Simulation summary

Crystal, Space group, System, Method, Remark, Result, measured
beta-antimony dioxide, C2/c, -0.8% strain applied along the [001] axis, PBEsol+D3(BJ), doubtful, hole mass (harmonic mean over directions) 1.023 m_e, -
WMoN3F3, Cm, -, PET-OMat-S (machine-learned potential), -, volume 16.1 Å³/atom, -
SnSSe, P3m1, "10% unlike-species pairs, P3m1 ordering", r²SCAN+D3(BJ), -, energy relative to the P3m1 order with 20% unlike pairs -0.070 meV/atom, -
body-centered cubic vanadium metal, -, -, LDA, -, elastic constant C44 9.54 GPa; Poisson's ratio (Hill average) 0.439; longitudinal speed of sound in a polycrystal 5.998 km/s; transverse speed of sound in a polycrystal 1.981 km/s; elastic Debye temperature 288.8 K, "C44 = 43.15 GPa (single crystal, 298 K), Poisson's ratio = 0.365 (bcc), longitudinal speed of sound = 6 km/s (polycrystal, 293 K), transverse speed of sound = 2780 m/s (bcc), Debye temperature = 380 K (calorimetric, low-temperature limit)"
Al3PSb2, P3m1, constrained to the Ga3PSb2 lattice, HSE06, -, calculated smallest direct gap 1.027 eV, -
TlAsS2, R-3m, -, r²SCANh, -, calculated smallest direct gap 1.053 eV, "TlAsS2 (lorandite, P21/c): band gap = 1.8 eV"
ordered SnS0.5Se0.25Te0.25, Pm, -, rev-vdW-DF2, -, calculated smallest direct gap 0.782 eV, -
TaNb2C3, C2/c, -, PET-OMat-S (machine-learned potential), -, formation energy -0.56 eV/atom, -
zirconium(IV) oxide, Pca21, -1.2% strain applied along the [100] axis, rigid-ion Morse (force field), -, "energy relative to the unstrained cell 2.140 meV/atom; uniaxial stress, positive in tension -5.080 GPa", -
mercury monoxide, F-43m, -, PBE+D4, -, volume 18.4 Å³/atom, HgO (Imm2): volume = 16.13 Å³/atom (diffraction)
6H-CdI2, P-3m1, +1.5% biaxial strain in the (0001) plane, PBE+D3(BJ), -, calculated smallest direct gap 2.322 eV, "CdI2 (P63mc): smallest direct gap = 3.8 eV (at an unstated temperature, by optical reflectivity, on a single crystal)"
GaAl2Sb3, P3m1, "+2.4% biaxial strain in the (10-10) plane, other dimensions held", PET-OMAD-S+D3(BJ) (machine-learned potential), without LO-TO splitting, highest zone-center phonon 315 cm-1, -
Lu6ZnInC2, P4/mmm, -, PET-MAD-S 1.6 (machine-learned potential), without LO-TO splitting, highest zone-center phonon 525 cm-1, -
RuCoB2, P21/m, -, PBEsol, -, formation energy -0.31 eV/atom, -
Y2Pd2SiTe, R3m, -, PBEsol, -, volume 21.9 Å³/atom, -
CuO, P63/mmc, -, PBEsol, -, density 5.309 g/cm³; mean distance to the nearest neighbour 1.845 Å; lattice constant a 3.193 Å; mean distance from the O site to its first shell of neighbours 2.148 Å, "CuO (tenorite, C2/c): density = 6.515 g/cm³ (X-ray density from cell volume, diffraction)"